Calculated properties

HSE06 run on CdZnS2 [Pna21] finished: volume = 23 Å³/atom
SevenNet-0 (machine-learned potential) run on Zr3Ni [Cmcm], Zn substituting for Ni, 1 in 6 finished: ΔE_sub = 0.6 eV
PBEsol run on CuKH₂ [I4̄2d] finished: elastic tensor component C33 = 45.66 GPa, elastic tensor component C44 = 15.07 GPa, νH = 0.299, polycrystalline longitudinal sound velocity = 4.142 km/s, transverse elastic wave velocity in the polycrystal = 2.219 km/s, Debye temperature from elastic wave velocities = 313.0 K
PBEsol run on Cr₂Sr₃O₈ [C2], (100)-oriented surface, 4.3 Å film finished: E_vac − E_VBM = 2.7 eV
DD-r²SCANH run on cubic magnesium peroxide, Y dopant on a Mg site, 1 in 16 finished: theoretical largest energy gap near the Fermi level = 5.919 eV, theoretical energy of the lowest unoccupied state relative to the highest occupied state = 0.000 eV, cell spin magnetic moment = 1 μB, max. atomic spin moment ms = 0.086 μB; vs measured: MgO2 (Pa-3): optical gap = 4.41 eV (nanostructure, UV-Vis absorption)
PBEsol run on CoMoNbTi [Imm2], (010)-oriented surface, 4.3 Å film finished: specific surface energy = 2.2 J/m²
SCAN run on Mg2SSe [Pmmn], (010) surface, 21.3 Å film (remark: doubtful: it includes the strain energy of another functional's geometry) finished: specific surface energy = 0.4 J/m²
rVV10 run on tantalum ditelluride (TaTe₂) [R3m] finished: volume = 28 Å³/atom; vs measured: TaTe2 (C2/m): volume = 26.32 Å³/atom (diffraction)
HSE06 run on CuRb₂Br₃ [Pnma], Cl dopant on a Br site (site 1 of 3), 1 in 24 finished: theoretical largest energy gap near the Fermi level = 3.565 eV, theoretical energy of the lowest unoccupied state relative to the highest occupied state = 3.565 eV
PBEsol run on Au₂Ti [I4/mmm] finished: density of states N(E) averaged over approximately EF ± 0.4 eV = 0.686 states/eV per atom, spin polarization around the Fermi energy = 19.18 %, max. atomic spin moment ms = 0.226 μB
OFR2 run on Zr₇C₃N₄ [C2/m] finished: density of states N(E) averaged over approximately EF ± 0.4 eV = 0.265 states/eV per atom
HSE12s run on CoNi2Al2, (10-11) film, about 9 Å thick (on the ordered crystal's own axes) finished: theoretical band-gap energy = 0.0 eV
PBEsol run on CuPt₇ [Fm3̄m], Sb dopant on a Pt site (next to 2 Cu and 10 Pt), 1 in 28 (remark: doubtful) finished: ΔE_sub = -0.5 eV
r2SCAN run on willemite-type zinc germanate, Ga dopant on a Ge site, 1 in 6 finished: ΔE_sub = 2.0 eV
HSE12s run on Mo₄W₂TaTi₂ [C2/m], (100)-oriented surface, 12.7 Å film finished: theoretical band-gap energy = 0.0 eV
r2SCAN run on CrCo4Ga3 [P4/mmm], neutral Co-on-Cr antisite, 32-atom cell finished: density of states N(E) averaged over approximately EF ± 0.4 eV = 0.448 states/eV per atom, spin polarization around the Fermi energy = 24.94 %, cell spin magnetic moment = 18.12 μB, max. atomic spin moment ms = 2.268 μB
HISS run on VAgBaTe₃ [P2₁/m], (100)-oriented surface, 7.8 Å film finished: theoretical band-gap energy = 1.3 eV
r2SCAN run on Ti₈C₃N₄ [C2/m], P dopant on a C site (site 2 of 2), 1 in 6 finished: density of states N(E) averaged over approximately EF ± 0.4 eV = 0.368 states/eV per atom
EV93 run on V4AuAlC2 [P-6m2], (11-20) surface, 7.2 Å film finished: density of states N(E) averaged over approximately EF ± 0.2 eV = 0.802 states/eV per atom
PBEsol run on TaNiSr₂O₆ [I4/m], La dopant on a Sr site, 1 in 8 finished: ΔE_sub = -2.2 eV
PBEsol run on Bi₂Sb₂Se₃Te₃, neutral Sb-on-Te antisite defect (3-fold site) in a sheet, 20-atom cell, from the pure elements (remark: doubtful) finished: ΔEf = 1.2 eV
PBEsol run on BeMgSe₂ [I4̄2d] finished: minimum optical phonon frequency ω_min at the Γ point (imaginary modes negative) = 90.16 cm^-1, direction-averaged optical dielectric constant = 5.526, isotropically averaged refractive index n(λ → ∞) = 2.351, linear birefringence (e-ray index minus o-ray index) = -0.010
HSE06 run on GaSeS [P1], As dopant on a Se site (3-fold site), 25% As finished: theoretical largest energy gap near the Fermi level = 0.979 eV, theoretical energy of the lowest unoccupied state relative to the highest occupied state = 0.000 eV
r2SCAN run on RuV₈ [I4/mmm] finished: formation energy from the elements = -0.2 eV atom⁻¹
r²SCAN+D3(BJ) run on scandium oxyiodide (ScOI) [C2/m], atomically thin sheet, 1 layer finished: effective mass of electrons = 1.18 m0
r2SCAN run on Ta3CSe3 [R-3] (remark: doubtful: it includes the strain energy of another functional's geometry) finished: formation energy from the elements = -0.8 eV atom⁻¹
r2SCAN run on AlCu₂IrSc₄ [R3̄m] finished: unit-cell parameter a = 4.619 Å, lattice parameter c = 22.80 Å
PBEsol run on Cu₃NiPt₂ [C2/m], Fe dopant on a Pt site, 1 in 12 finished: max. atomic spin moment ms = 2.903 μB
LDA run on Ni₆ZrSi₄ [P6̄m2], Ga dopant on a Si site (6-fold site), 1 in 12 finished: density of states N(E) averaged over approximately EF ± 0.4 eV = 0.514 states/eV per atom
r2SCAN run on francium astatide (FrAt) [Pm3̄m], neutral At vacancy, 32-atom cell finished: average outward breathing displacement of the defect's nearest neighbours = 0.025 Å, max. displacement of host atoms = 0.036 Å
r2SCAN run on CuIr₄ [I4/m], (101)-oriented surface, 6.4 Å film finished: WF = 4.9 eV
HSE06 run on Al₂FeLiO₆ [C2/m], (010)-oriented surface, 8.4 Å film (remark: not the ground state) finished: E_vac − E_VBM = 7.5 eV